{"compound": "orthorhombic B2 Ga1 N3", "space_group": "Imm2", "system": "under biaxial strain of -1.6% in the (001) plane", "method": "HSE06@PBE", "calculated minimum direct band gap [eV]": 4.646}
{"compound": "tetragonal Pb1 Se1 Sn4 Te4", "space_group": "I4/mmm", "system": "under biaxial strain of -1% in the (001) plane", "method": "PBEsol", "relative change in the (001) interplanar spacing [%]": 0.102}
{"compound": "FeCoB2", "space_group": "Pmc21", "method": "LDA", "remark": "doubtful: it includes the strain energy of another functional's geometry", "heat of formation [eV atom⁻¹]": -0.49}
{"compound": "Ge1 Te1", "system": "2D slab", "method": "GLLB-SC", "calculated band gap Eg [eV]": 1.36}
{"compound": "high quartz (SiO2)", "method": "PBEsol", "relative energy E_rel (reference: P6322 structure) [meV/atom]": 4.92}
{"compound": "monoclinic In1 O3 Sc1", "space_group": "C2/m", "system": "cell parameters taken from InGaO3", "method": "PBEsol", "mean nearest-neighbour (NN) spacing [Å]": 2.002, "average distance from the Sc site to its 6 nearest neighbors [Å]": 2.095}
{"compound": "tetragonal Fe2 Pd1 Pt1", "space_group": "P4/mmm", "method": "SevenNet-0 (machine-learned potential)", "energy relative to the Pmmm ordering [meV/atom]": -0.587}
{"compound": "trigonal C3 Nb2 Ta1", "space_group": "P-3m1", "system": "under biaxial strain of -0.8% in the (0001) plane", "method": "MACE-MPA-0 (machine-learned potential)", "energy relative to the unstrained structure [meV/atom]": 2.728, "average in-plane stress (tensile positive) [GPa]": -4.837}
{"compound": "monoclinic Bi1 Pd1", "space_group": "P21/c", "method": "revPBE", "density of states N(E) averaged over approximately EF ± 0.4 eV [states/eV per atom]": 0.458}
{"compound": "cubic Al1 Fe3 Ge1", "space_group": "Pm-3m", "method": "LDA", "magnetization M [μB/atom]": 1.07}
{"compound": "hexagonal Br1 P1 Ti1", "space_group": "P-6m2", "system": "under biaxial strain of -1.5% in the (0001) plane", "method": "rVV10", "remark": "doubtful", "lattice parameter c [Å]": 12.05}
{"compound": "rhombohedral Al2 Ca1 O6 Zr1", "space_group": "R32", "system": "1.5 GPa", "method": "PBE", "calculated minimum direct band gap [eV]": 3.737}
{"compound": "h-BN", "space_group": "P63/mmc", "system": "-4.5% biaxial strain in the (0001) plane, other dimensions held", "method": "LDA", "energy relative to the unstrained structure [meV/atom]": 138.3, "average in-plane stress (tensile positive) [GPa]": -62.10}
{"compound": "hexagonal Co6 Ga6 Mg1", "space_group": "P6/mmm", "method": "PBE", "magnetization M [μB/atom]": 0.00}
{"compound": "Ti2N2O", "space_group": "Cmc21", "method": "MACE-MPA-0 (machine-learned potential)", "lowest optical-branch frequency at the BZ center (negative for an imaginary mode) [cm⁻¹]": 80.33}
{"compound": "trigonal Mo1 S1 Se1", "space_group": "P-3m1", "method": "HSE06", "calculated minimum direct band gap [eV]": 2.170}
{"compound": "orthorhombic Co1 H3 Si1", "space_group": "Cmcm", "system": "4 GPa", "method": "r2SCAN+rVV10", "density of states N(E) averaged over approximately EF ± 0.2 eV [states/eV per atom]": 0.091}
{"compound": "tetragonal Ba1 Mn2 Sb2", "space_group": "I4/mmm", "method": "WC", "remark": "not the ground state", "magnetization M [μB/atom]": 1.40}
{"compound": "rhombohedral As1 Bi3 Zn6", "space_group": "R-3m", "method": "r²SCAN", "density of states N(E) averaged over approximately EF ± 0.2 eV [states/eV per atom]": 0.281}
{"compound": "zinc-blende Si0.5Ge0.5", "space_group": "F-43m", "method": "HSE06", "calculated minimum direct band gap [eV]": 2.509}
{"compound": "hexagonal Cd1 Te1", "space_group": "P63/mmc", "observed": "Cd1 Te1 (F-43m): volume = 34.01 Å³/atom (diffraction)", "method": "PET-OMAD-S (machine-learned potential)", "volume per atom [Å³ per atom]": 27.4}
{"compound": "monoclinic C8 Nb1 Ta5 V2", "space_group": "P2/m", "system": "+0.5% [100] uniaxial strain", "method": "PBE", "volume per atom [Å³ per atom]": 10.8}
{"compound": "orthorhombic Pb4 S1 Se2 Te1", "space_group": "Pmm2", "system": "3 GPa", "method": "PBEsol", "volume per atom [Å³ per atom]": 27.5}
{"compound": "tetragonal ordered Sn0.5Ge0.5O", "space_group": "P4/nmm", "system": "under biaxial strain of +0.75% in the (001) plane", "method": "HSE06@PBE", "calculated minimum direct band gap [eV]": 2.637}
{"compound": "Al4NPAs2", "space_group": "R3m", "system": "at 9 GPa", "method": "r²SCAN", "volume per atom [Å³ per atom]": 17.4}
{"compound": "tetragonal Al1 Li1 Zn1", "space_group": "P4mm", "method": "PBE", "heat of formation [eV atom⁻¹]": -0.01}
{"compound": "trigonal Hg1 S3 Se1 Zn3", "space_group": "P3m1", "system": "+3% [1-100] uniaxial strain", "method": "HSE06", "calculated minimum direct band gap [eV]": 1.908}
{"compound": "monoclinic H1 Na1 O4 Se1", "space_group": "P21/c", "system": "+1.2% [001] uniaxial strain", "method": "SevenNet-0+D3(BJ) (machine-learned potential)", "energy relative to the unstrained structure [meV/atom]": 0.175, "applied uniaxial stress (σ > 0 for tension) [GPa]": 0.368}
{"compound": "HfTiO4", "space_group": "C2/m", "system": "+3% biaxial strain in the (010) plane", "method": "PET-OMat-S (machine-learned potential)", "volume per atom [Å³ per atom]": 13.5}
{"compound": "rhombohedral Bi1 S1 Sb1 Te2", "space_group": "R3m", "system": "under biaxial strain of +2% in the (0001) plane", "method": "LDA", "volume per atom [Å³ per atom]": 29.1}
{"compound": "tetragonal Fe1 La1 O6 Sc2", "space_group": "I-42m", "method": "PBEsol", "remark": "not the ground state", "heat of formation [eV atom⁻¹]": -2.74}
{"compound": "SnGeSe2", "space_group": "Pmn21", "method": "LDA", "calculated minimum direct band gap [eV]": 0.765}